Mo2NiB2 (Immm): calculated and measured properties

### Resistivity at 300 K
| source | value | notes |
|---|---|---|
| r²SCAN | 24 μΩ cm | calculated |
| PBEsol | 23.04 μΩ cm | calculated |
| lab | 41.5 μΩ cm | - |

### Density
| source | value | notes |
|---|---|---|
| PBEsol | 8.96 g/cm³ | calculated |
| r²SCAN | 8.85 g/cm³ | calculated |
| PBE | 8.72 g/cm³ | calculated |
| LDA | 9.131 g/cm³ | calculated |
| lab | 8.4 g/cm³ | - |
| lab | 8.836 g/cm³ | - |

### Band gap
| source | value | notes |
|---|---|---|
| r²SCAN+SOC | 0.00 eV | calculated |
| LDA | 0.00 eV | calculated |
| HSE06 | 0.00 eV | calculated |
| r²SCAN | 0.00 eV | calculated |
| PBE | 0.00 eV | calculated |
| optPBE-vdW | 0.00 eV | calculated |
| PBEsol | 0.00 eV | calculated |
| lab | 0 eV | metallic, no gap |

### Volume
| source | value | notes |
|---|---|---|
| r²SCAN | 10.21 Å³/atom | calculated |
| the RPA on the volume (on r²SCAN's orbitals) | 10.29 Å³/atom | calculated |
| LDA | 9.9 Å³/atom | calculated |
| PBEsol | 10.09 Å³/atom | calculated |
| PBE | 10.36 Å³/atom | calculated |
| SevenNet-l3i5 (machine-learned potential) | 10.42 Å³/atom | calculated |
| r²SCAN+SOC | 10.21 Å³/atom | calculated |
| MACE-MPA-0 (machine-learned potential) | 10.32 Å³/atom | calculated |
| lab | 10.23 Å³/atom | diffraction |